DFT results

In experiments on ZrN (Fm-3m), the bulk modulus is 216 GPa (single crystal, from measured single-crystal elastic constants).
Task: estimate the revPBE result for cubic ZrN.
Answer: K$_{0}$ 242 GPa

Experimentally, Gd3Ga5O12 (Ia-3d) has a bulk modulus of 172 GPa (garnet, single crystal, 298 K, from single-crystal stiffnesses).
Q: What does r²SCAN+D4 give for Gd3Ga5O12 (space group Ia-3d)?
A: The K$_{0}$ is 177 GPa.

Experiment gives Si (Fd-3m) a bulk modulus of 97.83 GPa (single crystal, from single-crystal elastic constants).
Task: estimate the r²SCAN, Reuss's bound at 300 K result for diamond cubic Si (space group #227).
Answer: K$_{0}$ 95 GPa

Experimentally, EuTiO3 (Pm-3m) has a bulk modulus of 180.9 GPa (cubic perovskite, powder, 300 K, high-pressure x-ray diffraction).
Task: estimate the BLYP result for EuTiO3 (space group Pm-3m).
Answer: K$_{0}$ 167 GPa

Experimentally, KZnF3 (Pm-3m) has a bulk modulus of 80 GPa (adiabatic).
Q: What does PET-MAD, Reuss's bound at 300 K, on a structure that the potential relaxed and DFT didn't give for perovskite KZnF3 (space group Pm-3m)?
A: The K$_{0}$ is 78 GPa.

Measurements on BeAlSiO5H (P21/c) find a bulk modulus of 159 GPa (euclase, single crystal, isothermal, pressure derivative assumed 4, static compression).
Task: estimate the rVV10 result for BeAlSiO$_{5}$H (space group #14).
Answer: K$_{0}$ 145 GPa

In the lab, LiCl (Fm-3m) shows a bulk modulus of 31.8 GPa (single crystal, 295 K, single-crystal elastic constants).
Q: What does rVV10 give for rock-salt LiCl (space group #225)?
A: The K$_{0}$ is 36 GPa.

In experiments on IrAs3 (Im-3), the bulk modulus is 150 GPa (skutterudite).
Task: estimate the OFR2 result for IrAs3 (space group Im-3).
Answer: K$_{0}$ 149 GPa

Measurements on KF (Fm-3m) find a bulk modulus of 34.2 GPa (4.2 K).
Q: What does vdW-DF3-opt2 give for B1 KF?
A: The K$_{0}$ is 34 GPa.

In experiments on Tm (P63/mmc), the bulk modulus is 44.5 GPa (hexagonal).
Task: estimate the MS2 result for hcp Tm (space group P63/mmc).
Answer: K$_{0}$ 48 GPa

Experiment gives SnMg2 (Fm-3m) a bulk modulus of 41.3 GPa (single crystal, from measured single-crystal elastic constants).
Q: What does PBE+D3 give for antifluorite SnMg$_{2}$?
A: The K$_{0}$ is 45 GPa.

Task: estimate the r²SCAN+D4 result for alpha-quartz-type GaAsO4 (space group P3121).
Answer: K$_{0}$ 40 GPa

Task: estimate the vdW-DF3-opt2 result for K2SO4 (space group Pnma).
Answer: K$_{0}$ 36 GPa

Q: What does rev-vdW-DF2 give for orthorhombic perovskite ScSmO$_{3}$?
A: The K$_{0}$ is 171 GPa.

In experiments on AlRu (Pm-3m), the bulk modulus is 208 GPa (polycrystal, experimental column of Table 8).
Task: estimate the DFT-LDA result for CsCl-type AlRu.
Answer: K$_{0}$ 234 GPa

Experimentally, ZnS (F-43m) has a bulk modulus of 76.9 GPa (zincblende, experimental value quoted from literature).
Task: estimate the RPBE result for zinc-blende ZnS (space group F-43m).
Answer: K$_{0}$ 62 GPa

In the lab, MgF2 (P42/mnm) shows a bulk modulus of 99.57 GPa (rutile, polycrystal, 298 K, isothermal, ultrasonic pulse).
Q: What does PET-OMAD, Reuss's bound at 300 K, on a structure that the potential relaxed and DFT didn't give for tetragonal MgF$_{2}$?
A: The K$_{0}$ is 90 GPa.

Experiment gives TaInO4 (P2/c) a bulk modulus of 179 GPa (wolframite).
Q: What does revTPSS give for wolframite-type TaInO$_{4}$?
A: The K$_{0}$ is 177 GPa.

Experiment gives SnTi2C (P63/mmc) a bulk modulus of 152 GPa (MAX phase).
Task: estimate the optB86b-vdW result for SnTi$_{2}$C MAX phase.
Answer: K$_{0}$ 144 GPa

Measurements on ZnCO3 (R-3c) find a bulk modulus of 124 GPa.
Task: estimate the optB86b-vdW result for smithsonite (ZnCO$_{3}$).
Answer: K$_{0}$ 128 GPa

When BiB3O6 (C2) is measured, the bulk modulus is 38 GPa (high-pressure powder XRD).
Task: estimate the r²SCANh result for alpha-BiB$_{3}$O$_{6}$ (space group #5).
Answer: K$_{0}$ 53 GPa

Experiment gives FeCO3 (R-3c) a bulk modulus of 123.7 GPa (siderite, adiabatic).
Q: What does PBE, Reuss's bound, as under hydrostatic pressure give for siderite (FeCO$_{3}$)?
A: The K$_{0}$ is 103 GPa.

As measured, MnB4 (P21/c) has a bulk modulus of 254 GPa (monoclinic, Peierls-distorted, synchrotron powder X-ray diffraction in diamond anvil cell).
Q: What does r²SCAN+D3 give for MnB$_{4}$ (space group #14)?
A: The K$_{0}$ is 286 GPa.

As measured, ReB2 (P63/mmc) has a bulk modulus of 334 GPa.
Task: estimate the GGA-PBEsol result for hexagonal ReB2 (space group P63/mmc).
Answer: K$_{0}$ 356 GPa

Task: estimate the r²SCAN+D4 result for MnKCs$_{2}$F$_{6}$ (space group #225).
Answer: K$_{0}$ 40 GPa

Q: What does r²SCAN+U give for Fe$_{5}$Tb$_{3}$O$_{12}$ (space group #230)?
A: The K$_{0}$ is 168 GPa.

When GdFeO3 (Pnma) is measured, the bulk modulus is 182 GPa (GdFeO3-type perovskite, isothermal, from high-pressure compression).
Q: What does DFT-LDA give for orthorhombic gadolinium orthoferrite?
A: The K$_{0}$ is 237 GPa.

Q: What does MS2 give for Na3Li(SO4)2·6H2O (space group R3c)?
A: The K$_{0}$ is 33 GPa.

Measurements on SrN2O6 (Pa-3) find a bulk modulus of 33.7 GPa (at 293 K).
Q: What does BLYP give for SrN$_{2}$O$_{6}$ (space group #205)?
A: The K$_{0}$ is 25 GPa.

In the lab, K2CaC2O6 (R-3m) shows a bulk modulus of 48.8 GPa (single crystal, 298 K, single-crystal synchrotron XRD in helium to 6 GPa).
Q: What does RPBE give for buetschliite (K$_{2}$CaC$_{2}$O$_{6}$)?
A: The K$_{0}$ is 28 GPa.

Measurements on SrCl2 (Fm-3m) find a bulk modulus of 36 GPa (fluorite, 298 K, isothermal, from single-crystal constants, Brillouin scattering elastic constants).
Q: What does RPA give for fluorite-type SrCl$_{2}$ (using the r2SCAN-rVV10 relaxed structure)?
A: The K$_{0}$ is 40 GPa.

When FeS2 (Pa-3) is measured, the bulk modulus is 148 GPa (pyrite, 298 K, Drickamer press XRD compression).
Q: What does DFT-LDA give for cubic FeS$_{2}$?
A: The K$_{0}$ is 197 GPa.